DFT results

compound	space group	system	method	calculated minimum direct band gap [eV]	experiment
Ca₃PbF₈	P4/mmm, No. 123	under +1.8% shear between [110] and [001]	LDA	4.505	-
Mg₂Br₃I	P3m1, No. 156	+1.5% axial strain in the [11-20] direction	HSE06@PBE	3.925	-
H2CdO2	P-3m1	-1% uniaxial strain along [0001]	HSE06@PBE	3.659	-
Ca2SrP2O8	R-3m	+1.2% uniaxial strain along [0001]	HSE06@PBE	7.450	-
PbSiN₂	P3m1, No. 156	biaxial ε_∥ = +1%, (0001) plane	PBE+rVV10L	1.287	-
LaScBr4Cl2	Pm	-	r²SCAN	2.792	-
Mo₂SSe₂Te	P3m1, No. 156	biaxial ε_∥ = +1%, (0001) plane	LDA	1.315	-
ZrS2	P-3m1	-	r²SCAN	1.712	-
zinc-blende SiGe	-	-	GGA-PBEsol	1.642	-
zinc-blende CdTe	-	-4.5% axial strain in the [111] direction	GGA-PBE	0.518	unstrained CdTe (F-43m): band gap = 1.44 eV (298 K)
GeTiO₃	Amm2, No. 38	-	GW (G0W0 from PBE)	4.067	-
1T-HfS₂	-	biaxial ε_∥ = -1%, (0001) plane	HSE06@PBE	2.762	-
BaFCl	P4/nmm, No. 129	biaxial ε_∥ = +1.5%, (001) plane	r²SCAN	6.023	-
zinc-blende AlP	F-43m, No. 216	in the GaP lattice	PW91	2.925	unstrained AlP (zincblende, F-43m): smallest direct gap = 3.63 eV (4 K, optical)
Mg₂GeSiO₆	Cc, No. 9	biaxial ε_∥ = -1.2%, (010) plane	GGA-PBEsol	3.441	-
MgZnO₂	P3m1, No. 156	(0001) in-plane biaxial strain of -4.5%, no out-of-plane cell relaxation	GGA-PBE	2.027	MgZnO2 (alloy, P63mc): band gap = 4.5 eV (film)
Al₂CS	R3m, No. 160	biaxial ε_∥ = -1.2%, (0001) plane	r²SCAN+D3(BJ)	2.161	-
Ge₃Si₃N₈	P31c, No. 159	-	HSE06	5.251	-
alpha-LiAlO₂	-	-1.5% axial strain along [0001] at fixed cross-section	GW (G0W0 from PBE)	9.160	-
Cd₂Zn₂Se₃Te	Cm, No. 8	(001) in-plane biaxial strain of -4.5%, no out-of-plane cell relaxation	HSE06@PBE	1.180	-
2H-ZnS	-	-	PBE0@PBE	3.956	band gap = 3.91 eV (2H, 2 K, gap at Gamma)
GaAlAsP	Pm, No. 6	-4.5% axial strain in the [010] direction	GGA-PBE	1.054	-
CdZnSn₄O₁₀	Amm2, No. 38	(010) in-plane biaxial strain of +2%, no out-of-plane cell relaxation	optB88-vdW	0.786	-
HfGeO4	P-4m2	-	revPBE	1.071	-